formula  symmetry  lab value  theory  result
Nb2WO6(SeO4)2  C2  -  HSE06+D3  calculated least direct gap 4.43 eV; density 4.61 g/cm³; energy above competing phases 78 meV/atom
tetragonal strontium disulfide (SrS2)  I4/mcm, #140  -  HSE06  calculated least direct gap 3.04 eV
PbV2O6  C2/m  PbV2O6 (Pnma): band gap = 2.6 eV  HSE06  calculated least direct gap 3.39 eV
rhombohedral O12Sr3Ta2Ti2  R32, #155  -  HSE06  calculated least direct gap 3.54 eV
trigonal AlInO6W  P312, #149  -  HSE06  calculated least direct gap 3.98 eV
rhombohedral O6TaTlZn2  R3, #146  -  HSE06  calculated least direct gap 3.54 eV
orthorhombic CuHfSe3Tl  Cmcm, #63  -  HSE06  calculated least direct gap 1.27 eV
Tl2WSe4  C222  -  HSE06  calculated least direct gap 1.74 eV
CuAlS2  R3m  CuAlS2 (chalcopyrite, I-42d): band gap = 3.49 eV, density = 3.47 g/cm³  HSE06+D3  calculated least direct gap 0.97 eV; density 3.55 g/cm³; energy above competing phases 133 meV/atom
orthorhombic BrFMn  Pmmn, #59  -  r2SCAN+rVV10  calculated least direct gap 3.30 eV
rhombohedral lead hafnium oxide (PbHfO3)  R3c, #161  PbHfO3 (perovskite, Pbam): band gap = 3.4 eV (optical measurement)  HSE06  calculated least direct gap 4.08 eV
tetragonal BeLiN  P4/nmm, #129  -  r²SCAN  calculated least direct gap 4.81 eV
rhombohedral tricadmium tellurate (Cd3TeO6)  R-3, #148  -  HSE06  calculated least direct gap 2.48 eV
orthorhombic AsILa4O4  Cmmm, #65  -  HSE06  calculated least direct gap 2.45 eV
hexagonal zinc borate phosphate (Zn3(BO3)(PO4))  P-6, #174  -  HSE06  calculated least direct gap 5.29 eV
rhombohedral thorium nitride iodide (ThNI)  R-3m, #166  -  HSE06+D3  calculated least direct gap 2.84 eV; density 8.25 g/cm³
rhombohedral GePbTe2  R3m, #160  -  r2SCAN+rVV10  calculated least direct gap 0.98 eV
K2PdH4  I4/mmm  -  HSE06  calculated least direct gap 3.93 eV
Tl2MgCl4  I4/mmm  -  r²SCAN  calculated least direct gap 4.46 eV
rhombohedral indium trichloride (InCl3)  R-3c, #167  -  HSE06  calculated least direct gap 3.41 eV
rhombohedral lanthanum oxide fluoride  -  -  HSE06  calculated least direct gap 5.86 eV
trigonal germanium(II) sulfide (GeS)  P-3m1, #164  GeS (Pnma): smallest direct gap = 1.7 eV (single crystal, 20 K, photoreflectance)  HSE06  calculated least direct gap 2.89 eV
tetragonal CuSTl  P4/nmm, #129  -  HSE06+D3  calculated least direct gap 1.63 eV; density 8.43 g/cm³; energy above competing phases -17 meV/atom
orthorhombic KVO3·H2O  Pna21, #33  -  HSE06  calculated least direct gap 4.82 eV
NaInTe2O8  C2/m  -  r²SCAN  calculated least direct gap 2.02 eV
TlCl3  Pnnm  -  HSE06  calculated least direct gap 2.46 eV
hexagonal LaP3Zn3  P63/mmc, #194  -  HSE06  calculated least direct gap 1.74 eV
monoclinic BK3O3  P21/c, #14  -  HSE06  calculated least direct gap 4.83 eV
Tl2SrTa2O7  I4/mmm  -  HSE06  calculated least direct gap 3.69 eV
ZrS2Cl2  P21/c  -  HSE06+D3  calculated least direct gap 2.50 eV; density 3.16 g/cm³
tetragonal Bi2ClO4Sc  P4/mmm, #123  -  HSE06  calculated least direct gap 2.89 eV
trigonal CuGaI2  P3m1, #156  -  HSE06+D3  calculated least direct gap 2.18 eV; density 5.34 g/cm³; energy above competing phases 169 meV/atom